{"compound": "Mn13Li11O32", "space_group": "C2/m", "method": "r2SCAN+U", "remark": "the magnetic order is undecided", "largest atom-resolved magnetic moment [μ_B]": 2.66, "μ0M [T]": 0.83, "magnitude of the spin polarisation of the Fermi-level density of states [%]": 100, "magnetic energy difference ΔE = E_other − EFM (lowest-energy other order) [meV per magnetic atom]": 4}
{"compound": "Ga2PdLu", "space_group": "Cmcm", "method": "the Boltzmann equation for a metal (r2SCAN, scaled by Ziman's formula, with PBEsol's spin-orbit correction)", "r2SCAN Ziman electron-phonon resistivity at 77 K, SOC-corrected where applicable [μΩ·cm]": 3.96}
{"compound": "InSm2Te", "space_group": "P4/mmm", "method": "r2SCAN meta-GGA", "remark": "4f moments left out", "largest atom-resolved magnetic moment [μ_B]": 0.26, "μ0M [T]": 0.00, "magnitude of the spin polarisation of the Fermi-level density of states [%]": 0.00, "magnetic energy difference ΔE = E_other − EFM (lowest-energy other order) [meV per magnetic atom]": -10}
{"compound": "MgNa2Te2", "space_group": "Ibam", "method": "r2SCAN+rVV10", "density [g/cm3]": 3.53, "energy relative to competing phases [meV/atom]": 15, "atomization energy per atom [eV/atom]": 2.89}
{"compound": "CaMg2Bi2", "space_group": "P-3m1", "system": "temperature: 300", "method": "DFT (PBEsol)", "phonon thermal conductivity κph in the best heat-conducting direction at 300 K (Boltzmann transport, PBEsol functional) [W m⁻¹ K⁻¹]": 4.15, "directionally averaged isotopically pure lattice thermal conductivity κ_lat at 300 K from the Boltzmann transport equation with the PBEsol functional [W m⁻¹ K⁻¹]": 3.95, "PBEsol-BTE ratio of four-phonon to total scattering for heat-transporting modes at T = 300 K [%]": 14.3, "MFP above which phonons contribute half of κL at 300 K from the Boltzmann transport equation with PBEsol [nm]": 39.2, "a-axis lattice thermal conductivity at 300 K (BTE, PBEsol) [W m⁻¹ K⁻¹]": 3.81, "lattice thermal conductivity along the b axis at 300 K from the Boltzmann transport equation with PBEsol [W m⁻¹ K⁻¹]": 3.81, "measured": "thermal conductivity = 2.9 W/(m K) (polycrystal, 302 K, less the electrons' part)"}
{"compound": "Pr4O8PCl", "space_group": "Pmn2_1", "method": "r2SCAN+rVV10", "atomic volume [Å3/atom]": 15.9, "measured": "volume = 15.92 Å³/atom (293 K, diffraction)"}
{"compound": "Bi3BaK2O9", "space_group": "P-3m1", "system": "(11-20) slab", "method": "r2SCAN meta-GGA", "vacuum work function [eV]": 5.97}
{"compound": "PtBa", "space_group": "Cmcm", "system": "(010) slab", "method": "r2SCAN meta-GGA", "surface formation energy [J/m^2]": 0.40}
{"compound": "Ga5Sb3S3", "space_group": "Pmm2", "method": "r2SCAN+rVV10", "atomic volume [Å3/atom]": 26.4}
{"compound": "kawazulite (Bi2Te2Se)", "method": "r2SCAN+rVV10", "bulk elastic modulus [GPa]": 30, "measured": "Bi2Te2Se (alloy, R-3m): bulk modulus = 38.3 GPa (synchrotron powder diffraction)"}
{"compound": "IrRuDyBa3O9", "space_group": "P6_3mc", "method": "r2SCAN with the gap of HSE06, with independent particles", "365 nm k value of the film": 0.67, "n (film, λ = 365 nm)": 1.84}
{"compound": "CaAlO4B", "space_group": "Ccc2", "method": "r2SCAN meta-GGA", "r2SCAN phonon thermal conductivity in the a direction at 300 K from Boltzmann transport theory [W m⁻¹ K⁻¹]": 3.72, "lattice thermal conductivity along the b axis at 300 K (BTE, r2SCAN) [W m⁻¹ K⁻¹]": 2.84, "c-axis lattice thermal conductivity at 300 K from the Boltzmann transport equation with r2SCAN [W m⁻¹ K⁻¹]": 4.61, "phonon mean free path at 50% cumulative lattice thermal conductivity at 300 K (BTE, r2SCAN) [nm]": 26.5, "average LTC at 300 K excluding isotope scattering, from r2SCAN Boltzmann transport calculations [W m⁻¹ K⁻¹]": 3.77, "4ph scattering rate Γ_4ph normalised by the total rate for heat-carrying modes at 300 K (BTE with r2SCAN force constants) [%]": 13.5}
{"compound": "Y5TeS5", "space_group": "C2/m", "method": "the Boltzmann equation for a metal (r2SCAN, scaled by Ziman's formula, with PBEsol's spin-orbit correction)", "r2SCAN Ziman electron-phonon resistivity at 77 K, SOC-corrected where applicable [μΩ·cm]": 6.41}
{"compound": "CaB2C2", "space_group": "I4/mcm", "method": "r2SCAN+rVV10", "bulk elastic modulus [GPa]": 145}
{"compound": "MgGaTi(PO4)3", "space_group": "R3c", "method": "Boltzmann equation in r2SCAN+U", "off-diagonal share of the phonon thermal conductivity at 300 K in an r2SCAN+U BTE calculation [%]": 21.90, "κL,max/κL,min at 300 K from the r²SCAN+U phonon BTE": 1.06, "r2SCAN+U BTE phonon thermal conductivity κph in the direction of poorest heat conduction at 300 K [W m⁻¹ K⁻¹]": 3.23, "mean fractional linewidth ⟨Γ/ω⟩ at T = 300 K from the r2SCAN+U phonon Boltzmann equation [%]": 2.51, "mean phonon thermal conductivity κph at 300 K calculated using r2SCAN with a Hubbard U correction [W m⁻¹ K⁻¹]": 3.35}
{"compound": "ErHo6S8", "space_group": "Fm-3m", "method": "r2SCAN meta-GGA", "remark": "4f moments left out", "total magnetic moment per atom [μB/atom]": 0.00}